Simulation summary

YAu3O6 in C2/c by DFT-r2SCAN => theoretical band gap 1.48 eV
NiBBi in P4/nmm by r²SCAN+rVV10 => theoretical band gap 0.00 eV
Li₂HfTeO₆ in R3, rhombohedral by DFT-HSE06 => theoretical band gap 5.15 eV; vs measured: band gap 3.98 eV (powder)
PbSnSe3 in Pnma by r²SCAN+rVV10 => theoretical band gap 0.74 eV
ordered Sn₀.₁₂₅Ge₀.₈₇₅P₂ in Pm, monoclinic by DFT-r2SCAN => theoretical band gap 1.17 eV
Nb₂HgZn₂Al₂Si₂ in P1̄, triclinic by DFT-r2SCAN => theoretical band gap 0.00 eV
Mg₂SiB₄₈C₂ in C222, orthorhombic, start: r²SCAN by GW (G₀W₀@r²SCAN) => theoretical band gap 2.37 eV
Sr₁₀Ni₅O₁₉ in Immm, orthorhombic by r²SCAN+U => theoretical band gap 0.00 eV
Cu3Zn2Ga3S8 in P-4 by DFT-HSE06 => theoretical band gap 2.28 eV
Mn2CrSbS6 in P-1 by r²SCAN+rVV10 => theoretical band gap 0.44 eV
Fe₄F₁₃ in R3, rhombohedral by r²SCAN+U => theoretical band gap 3.69 eV
Cs2KEuF6 in Fm-3m by DFT-HSE06 => theoretical band gap 5.32 eV
Cu₂NiWS₅ in P4̄2₁m, tetragonal by r²SCAN+rVV10 => theoretical band gap 0.00 eV
K₂TlInO₄ in R3̄m, rhombohedral by DFT-HSE06 => theoretical band gap 2.56 eV
BeB₂O₄ in Pna2₁, orthorhombic by PBE0 => theoretical band gap 11.15 eV
Rb₂Li₈Ca₇B₅₄F₈ in P4mm, tetragonal by DFT-HSE06 => theoretical band gap 0.44 eV
LaHfSbO5 in P21/c by r²SCAN+rVV10 => theoretical band gap 3.41 eV
BaLaFe₃O₇ in P2₁, monoclinic by r²SCAN+U => theoretical band gap 3.13 eV
Au₂Sc₂SnS₄ in Pm, monoclinic by r²SCAN+rVV10 => theoretical band gap 0.00 eV
Cr2TiNb10VO8 in P4/mmm by DFT-r2SCAN => theoretical band gap 0.00 eV
Sn₂B₂O₇ in C2/m, monoclinic by DD-r²SCANH with spin-orbit coupling => theoretical band gap 5.26 eV
ScSi₃N₅ in P2₁/m, monoclinic by DFT-r2SCAN => theoretical band gap 1.90 eV
Y3S5 in P21/m by r²SCAN+rVV10 => theoretical band gap 1.62 eV
Bi₂O₃ (bismuth oxide) in Cmc2₁, orthorhombic by G0W0 with spin-orbit coupling => theoretical band gap 3.78 eV; vs measured: Bi2O3 (phase not stated): band gap 2.8 eV (n-type)